Calculated properties

Mg3Nb6O11 [P-3m1, #164] by HSE06 hybrid DFT -> calculated least direct gap 1.69 eV, calculated band gap with spin-orbit coupling 1.20 eV
Te2Se3Br [P-1, #2] by HSE06 hybrid DFT -> calculated least direct gap 1.39 eV
CaGeSe2 [P4/mmm] by r2SCAN+rVV10 -> calculated least direct gap 0.53 eV
K2TlGdI6 [C2] by HSE06 hybrid DFT -> calculated least direct gap 3.99 eV, calculated band gap with spin-orbit coupling 3.56 eV
Al4CO4 [Cmc21, #36] by HSE06 hybrid DFT -> calculated least direct gap 5.34 eV
ordered Ba0.5Sr0.5ZrO3 [I4mm, #107] by HSE06 hybrid DFT -> calculated least direct gap 4.81 eV, calculated band gap with spin-orbit coupling 4.79 eV, density 5.77 g/cm³, energy above competing phases 26 meV/atom
NbSb3O8 [Pc, #7] by HSE06 hybrid DFT -> calculated least direct gap 3.47 eV, calculated band gap with spin-orbit coupling 3.10 eV
chalcopyrite ZnSnP2 [I-42d, #122] by r2SCAN meta-GGA -> calculated least direct gap 1.26 eV; vs measured: band gap = 1.67 eV (295 K, band-to-band photoluminescence)
PbMgF4 [Cmc21, #36] by PBE0 -> calculated least direct gap 7.18 eV, density 6.16 g/cm³, energy above competing phases 14 meV/atom
Ca2Ge3O8 [C2/m, #12] by HSE06 hybrid DFT -> calculated least direct gap 5.38 eV
MgBe2Se3 [Cmc21, #36] by HSE06 hybrid DFT -> calculated least direct gap 4.45 eV, density 3.91 g/cm³, energy above competing phases 33 meV/atom
Al2IrO6 [P42/mnm] by HSE06 hybrid DFT -> calculated least direct gap 1.12 eV
CdSnGeAsP [P1, #1] by HSEsol -> calculated least direct gap 0.64 eV, density 5.38 g/cm³
MoO(PO4) [P4/n, #85] by HSE06 hybrid DFT -> calculated least direct gap 2.78 eV
KCa2LaF8 [I4/mmm] by HSE06 hybrid DFT -> calculated least direct gap 8.98 eV, calculated band gap with spin-orbit coupling 8.98 eV
niter (KNO3) by r2SCANh -> calculated least direct gap 4.61 eV, density 2.17 g/cm³, energy above competing phases -142 meV/atom; vs measured: density = 2.1 g/cm³ (niter, orthorhombic)